{"compound": "RuAsN", "space_group": "Pmn21", "system": "(100) surface, 4.2 Å film", "method": "r²SCAN", "work function Φ [eV]": 4.69}
{"compound": "IrRu(100) surface", "space_group": "C2/m", "system": "t_film = 17.5 Å", "method": "r²SCAN", "DOS within ~0.2 eV of E_F [states/eV per atom]": 1.007}
{"compound": "HfSTe", "space_group": "P-6m2", "system": "Cl substituting for S, 1 in 8", "method": "PBE+D3(BJ)", "substitution energy [eV]": -0.40}
{"compound": "TiNbC2", "space_group": "R-3m", "system": "(10-10) surface, 4.5 Å film", "method": "GGA-PBEsol", "work function Φ [eV]": 3.95}
{"compound": "cubic perovskite KZnF3", "space_group": "Pm-3m", "method": "GGA-PBE", "average volume per atom [Å3/atom]": 14.1, "observed": "volume 13.29 Å³/atom (diffraction)"}
{"compound": "Ga2AlPAs2", "space_group": "P3m1", "system": "Si substituting for Ga (next to 4 As), 25% Si", "method": "WC", "remark": "doubtful", "total magnetic moment per cell [μ_B]": 0.151, "max. atomic spin moment m_s [μ_B]": 0.025}
{"compound": "silicon", "system": "v_Si^0, 54-atom cell, chemical potentials of the pure elements", "method": "modified Tersoff (force field)", "formation energy [eV]": 2.82, "observed": "Si (Fd-3m): vacancy formation energy 3.6 eV (error 0.5 eV)"}
{"compound": "SnMg2Li(010) surface", "space_group": "Cm", "system": "t_film = 10.0 Å", "method": "GGA-PBE", "remark": "doubtful: it includes the strain energy of another functional's geometry", "surface energy [J/m2]": 0.55}
{"compound": "SnSi5C6", "space_group": "Cm", "system": "v_C^0 (site 1 of 6), 36-atom supercell", "method": "GGA-PBEsol", "calculated width of the largest electronic gap close to E_F [eV]": 0.909, "calculated gap between the highest occupied and lowest unoccupied levels [eV]": 0.000}
{"compound": "Fe2PCl", "space_group": "P4mm", "system": "2D sheet, 1L nanosheet", "method": "rev-vdW-DF2", "remark": "doubtful", "calculated energy gap [eV]": 0.00}
{"compound": "body-centered tetragonal lithium boron nitride", "system": "v_B^0, 24-atom supercell", "method": "r²SCAN", "total magnetic moment per cell [μ_B]": 1, "max. atomic spin moment m_s [μ_B]": 0.347}
{"compound": "Ga4GeS8(110) surface", "space_group": "C2/m", "system": "t_film = 3.5 Å", "method": "PBE+D3(BJ)", "remark": "doubtful: the cells may differ in a second way, such as a distortion that only some of them made, so their differences needn't come from the stated change", "conduction band minimum below the vacuum level [eV]": 4.76}
{"compound": "HfVO4", "space_group": "P21/c", "system": "(001) surface, 5.1 Å film", "method": "r²SCAN", "net magnetic moment μ [μ_B/atom]": 0.17}
{"compound": "ZrRbCsCl6", "space_group": "F-43m", "system": "v_Cs^0, 36-atom supercell", "method": "GGA-PBE", "total magnetic moment per cell [μ_B]": 0.997, "max. atomic spin moment m_s [μ_B]": 0.020}
{"compound": "Ge5S2Te3(010) surface", "space_group": "Cm", "system": "t_film = 4.0 Å", "method": "GGA-PBEsol", "surface energy [J/m2]": 0.24}
{"compound": "MgHgTe2", "space_group": "R3m", "method": "revTPSS", "calculated energy gap [eV]": 0.42}
{"compound": "InTi4C2Sb(11-20) surface", "space_group": "P-6m2", "system": "t_film = 6.4 Å", "method": "GGA-PBE", "mean nearest-neighbour distance [Å]": 2.254, "distance between the top and bottom atomic planes of the slab [Å]": 5.701, "min. internuclear distance [Å]": 1.999}
{"compound": "TlPd2Li", "space_group": "I4/mmm", "system": "Pb_Tl, sublattice concentration 1/8", "method": "GGA-PBE", "DOS within ~0.4 eV of E_F [states/eV per atom]": 0.283}
{"compound": "SnHfSe4", "space_group": "C2", "method": "r2SCAN+rVV10", "remark": "doubtful", "hole effective mass (harmonic mean over directions) [m_e]": 0.668}
{"compound": "RbCsO6Cl2", "space_group": "R3m", "method": "SevenNet-0 (machine-learned potential)", "bulk elastic modulus [GPa]": 13}
{"compound": "W3MoS6Se2", "space_group": "Cm", "system": "sheet, 1 layer", "method": "HSE03", "calculated energy gap [eV]": 2.14}
{"compound": "MgGeP2", "space_group": "I-42d", "system": "(110) surface, 8.2 Å film", "method": "GGA-PBEsol", "conduction band minimum below the vacuum level [eV]": 4.41}
{"compound": "Sr3CrN3", "space_group": "P63/m", "system": "(0001) surface, 5.3 Å film", "method": "GGA-PBEsol", "remark": "doubtful: it includes the strain energy of another functional's geometry", "surface energy [J/m2]": 0.68}
{"compound": "Co3Ta(0001) surface", "space_group": "R-3m", "system": "t_film = 4.1 Å", "method": "r²SCAN", "net magnetic moment μ [μ_B/atom]": 0.69}